MoW (P4/nmm); DFT-PBEsol; atomic volume: 15.5 Å^3/atom
monoclinic CoHfPd₂Si₄ (Pm, monoclinic); DFT-r2SCAN; atomic volume: 14.6 Å^3/atom
rhombohedral Br₆In₂RbY (R3, rhombohedral), -1.6% biaxial strain in the (10-10) plane; DFT-HSE06; atomic volume: 40.6 Å^3/atom
rhombohedral Hg₂SSe₄Zn₃ (R3m, rhombohedral); Stillinger-Weber (force field); atomic volume: 24.3 Å^3/atom
tetragonal InMgSbSn (P4mm, tetragonal); DFT-PBEsol; atomic volume: 25.0 Å^3/atom
rhombohedral Co₃Y (R3̄m, rhombohedral), +0.8% uniaxial strain along [0001]; DFT-PBEsol; atomic volume: 13.9 Å^3/atom; vs lab value: unstrained Co3Y (R-3m): volume 14.79 Å³/atom (diffraction)
CS14 (R-3m); r2SCAN+D3(BJ); atomic volume: 25.6 Å^3/atom; vs lab value: volume 25.30 Å³/atom (diffraction)
orthorhombic As₃I₂NaO₄ (Amm2, orthorhombic), at 8 GPa; DFT-PBEsol; atomic volume: 15.2 Å^3/atom
orthorhombic CoCuS₂Y₄ (Amm2, orthorhombic), -3% biaxial strain in the (001) plane; WC; atomic volume: 19.6 Å^3/atom
orthorhombic Hf₃O₂P₄Zr (Amm2, orthorhombic); DFT-PBEsol; atomic volume: 25.3 Å^3/atom
orthorhombic In₂Pd₅ (Cccm, orthorhombic); DFT-r2SCAN; atomic volume: 16.7 Å^3/atom
monoclinic As₂B₂C₂La₃ (C2/m, monoclinic); DFT-r2SCAN; atomic volume: 21.0 Å^3/atom